Simulation summary

compound	space group	expt.	method	result
InP: the InP(110) surface with 1 Cl, 1 S and 2 H added, structure 4789b2	-	-	r²SCAN	E − E_initial -0.38 eV
Na6AuSc5O12	C2/m	-	r²SCAN	volume per atom 12 Å3/atom
WS2: monolayer WS2 with 1 Au, 1 P and 1 W added, and 2 S removed, structure 75df28	-	-	our DFT code (PBEsol)	E − E_initial 4.33 eV
WSe2 with Ta impurities at 10^20.64 cm⁻³, grown at 900 °C under conditions corresponding to 0.6 on a scale from anion-poor (0) to anion-rich (1)	-	-	VASP (PBEsol with hybrid band edges)	common logarithm of the number of holes per cubic centimeter 20.64; thermal ionisation energy of the acceptor 0.158 eV; supersaturation expressed as a chemical potential difference -0.0127 eV
1T-Ta2CS2	P-3m1	-	r²SCAN+rVV10	net magnetic moment μ 0.0 μB/atom
BOF	P2_1/c	B3O3F3 (phase not stated): formation enthalpy -2454 kJ/mol (298.15 K, solution calorimetry)	r²SCAN+D4	E_form -2.7 eV per atom
α-ZrNCl	Pmmn	ZrNCl (R-3m): smallest direct gap 3.4 eV (at an unstated temperature, by optical absorption)	HSE06+D3	calculated E_g (direct) 2.94 eV; volumetric mass density 4.11 g/cm3; signed distance to the hull of all other phases (positive above) 72 meV per atom
GaN: GaN with 3 F added and 1 Ga removed, in charge state +1, structure 7590cc	-	-	our DFT code (PBEsol)	E − E_initial 1.25 eV
Mg2Cu2GaAl	Cmcm	-	r²SCAN	volume per atom 15 Å3/atom
Ag2GeTe3	Imm2	-	r²SCAN+rVV10	E_form 0.0 eV per atom
AcNiSi	P4/nmm	-	r²SCAN+rVV10	volume per atom 22 Å3/atom
Cr³⁺ in Cs2NaInBr6 at P = 1.5 GPa	-	-	VASP and PySCF (embedded CASSCF)	²E doublet excited-state energy 2.358 eV; ⁴T_2 Stokes shift 0.268 eV; emission transition energy 1.152 eV